First-principles data

Calculations on triclinic ordered Na3.5Li0.5B2O5 (space group P1) with DFT (PBE) yield an enthalpy of formation of -2.11 eV per atom.
Calculations on rhombohedral ordered In0.4Al0.6P0.8As0.2(11-20) (space group R3m) (8.0 Å thick film) with PET-OMat-S+D3(BJ) (machine-learned potential) yield a γ_surf of 0.91 J/m2.
Calculations on a neutral oxygen-site vacancy (V_O) in hexagonal Ag2O (space group P-3m1) (27 atoms per supercell) with r2SCAN meta-GGA yield a DOS within ~0.4 eV of EF of 0.377 states/eV per atom.
Calculations on an arsenic-on-selenium substitution (As_Se) (site 3 of 3) in trigonal Hf2ZrS3Se3 (space group P3m1) (site fraction 1/12) with DFT (PBE) (remark: doubtful) yield a net spin magnetic moment per cell of 0.302 μB and a maximum spin magnetic moment on a single atom of 0.145 μB.
With DFT (PBEsol), we obtain for a sheet of HfVSe4 (space group P2/m) (1 layer) a DOS within ~0.2 eV of EF of 0.472 states/eV per atom, a spin polarisation in the vicinity of the Fermi level of 77.41 % and a maximum spin magnetic moment on a single atom of 1.155 μB.
With DFT (PBE), we obtain for rhombohedral ordered Lu3Al0.5Ga0.5O6 (space group R-3) (remark: doubtful: it includes the strain energy of another functional's geometry) a ΔE_mix vs. R-3 Lu3AlO6 and R-3 Lu3GaO6 of -4.740 meV atom⁻¹.
Calculations on tetragonal TiTaCo6 (space group P4/mmm) with WC yield a DOS within ~0.4 eV of EF of 1.169 states/eV per atom.
With HSE06 hybrid DFT, we obtain for orthorhombic ordered Ta0.5Nb0.5P(010) (space group Imm2) (10.0 Å thick film) a theoretical Eg of 0.00 eV.
Calculations on monoclinic ordered Al0.25Ga0.75N(010) (space group Cm) (7.9 Å thick film) with DFT (PBEsol) yield a mean nearest-neighbour distance of 1.874 angstrom, a z_max − z_min of the slab's atomic positions of 6.433 angstrom and a shortest interatomic contact of 1.793 angstrom.
Calculations on orthorhombic HfWO4(010) (space group Pmmm) (10.3 Å thick film) with DFT (PBE) (remark: doubtful: it includes the strain energy of another functional's geometry) yield a γ_surf of 1.13 J/m2.
Calculations on tetragonal ordered Sn0.5Si0.5O2(110) (space group I4_1/amd) (4.6 Å thick film) with DFT (PBE) yield a CBM depth below vacuum of 6.15 eV.
With DFT-LDA, we obtain for neutral sulfur on the tungsten site (S_W) (site 2 of 4) in monoclinic ordered WS1.25Te0.75 (space group Pm) (24-atom cell, μi = μi(pure element)) (remark: doubtful: it includes the strain energy of another functional's geometry) a formation energy E_f of 4.69 eV.
With DFT (PBE), we obtain for a neutral P vacancy (site 1 of 6) in InGa5P6 (space group P3m1) (36-atom cell) a mean outward relaxation of the nearest neighbours around the defect of -0.172 angstrom and a maximum host-atom displacement of 0.262 angstrom.
Calculations on an antimony-on-selenium substitution (Sb_Se) in tetragonal ordered SrSe0.5S0.5 (space group P4/mmm) (site fraction 1/8) with DFT (PBE) yield a ΔE_sub of 3.74 eV.
Calculations on orthorhombic CaF2(010) (space group Pnma) (7.1 Å thick film) with HSEsol yield a theoretical direct band gap of 8.481 eV. Experimentally, bulk CaF2 (Fm-3m) has a smallest direct gap of 12.1 eV (far-UV reflectance).
Calculations on monoclinic Ag2CuNiAu4Sn4 (space group C2/m) with DFT (PBE) yield a volume per atom of 19.8 Å3/atom.
Calculations on rutile-type SiO2(100) (4.2 Å thick film) with vdW-DF-cx yield a CBM depth below vacuum of 4.24 eV. In experiments on SiO2 (amorphous), the electron affinity is 0.9 eV (298 K).
Calculations on monoclinic ordered Mg0.375Zn0.625Te (space group Cm) with r²SCAN+D3(BJ)-ATM yield a volume per atom of 30.1 Å3/atom.
Calculations on orthorhombic ordered In0.5Ga0.5S0.5Te0.5(100) (space group Pmn2_1) (8.2 Å thick film) with PBE0@PBE yield a theoretical Eg of 1.63 eV.
Calculations on 4H-SiC(10-10) (10.7 Å slab, dangling bonds saturated with H) with BLYP yield an IP of 4.84 eV.
With rev-vdW-DF2, we obtain for a neutral Si vacancy (next to 4 Ge) in GeSi2 (space group I-4m2) (30-atom cell, Si-rich) (remark: doubtful: it includes the strain energy of another functional's geometry) a formation energy E_f of 2.84 eV.
Calculations on zinc-blende InP(110) (8.3 Å thick film) with r2SCAN meta-GGA yield a theoretical direct band gap of 1.676 eV. As measured, bulk InP (F-43m) has a band gap of 1.35 eV (300 K).
Calculations on a neutral Cu interstitial in wurtzite AlAs (space group P63mc) (36-atom cell) with DFT (PBE) yield a theoretical largest energy gap near the Fermi level of 0.448 eV and a theoretical HOMO-LUMO energy gap ΔEHL of 0.000 eV. Experimentally, undoped AlAs (cubic, F-43m) has a band gap of 2.16 eV (indirect).
Calculations on neutral silicon on the tungsten site (Si_W) (site 2 of 3) in trigonal WSiC2 (space group P3m1) (48-atom cell, μi = μi(pure element)) with PET-MAD-S 1.6 (machine-learned potential) yield a formation energy E_f of -0.66 eV.
With DFT (PBE), we obtain for hexagonal AgAl(11-20) (space group P-6m2) (5.9 Å thick film) a DOS within ~0.2 eV of EF of 0.347 states/eV per atom.
With DFT (PBEsol), we obtain for orthorhombic TiIrO4(010) (space group Cmmm) (6.5 Å thick film) a mean nearest-neighbour distance of 1.905 angstrom, a z_max − z_min of the slab's atomic positions of 5.881 angstrom and a shortest interatomic contact of 1.813 angstrom.
With PBE0@PBE, we obtain for orthorhombic ordered InP0.8As0.2 (space group Imm2) a theoretical Eg of 1.40 eV.
Calculations on the (100) surface of ZrO2 (space group P42/nmc) (7.2 Å film) with HSE06@PBE yield an IP of 7.21 eV.
With r2SCAN meta-GGA, we obtain for a tin-on-antimony substitution (Sn_Sb) (site 4 of 4) in rhombohedral ordered InP0.2Sb0.8 (space group R3m) (site fraction 1/12) a DOS within ~0.4 eV of EF of 0.126 states/eV per atom.
With HSE06 hybrid DFT, we obtain for double perovskite Cs2AgSbCl6 a theoretical Eg of 2.31 eV.
Calculations on B1 ZrC(110) (11.6 Å thick film) with DFT (PBEsol) yield a DOS within ~0.2 eV of EF of 0.361 states/eV per atom.
With DFT (PBEsol), we obtain for AgCu (space group P3m1) a DOS within ~0.2 eV of EF of 0.287 states/eV per atom, a mean magnitude of the group velocity on the Fermi surface of 11.21 10⁵ m/s, a Hill shear modulus of 40.28 GPa, a Hill-averaged Young's modulus of 109.9 GPa, an elastic constant C11 of 196.3 GPa and an elastic constant C12 of 120.4 GPa.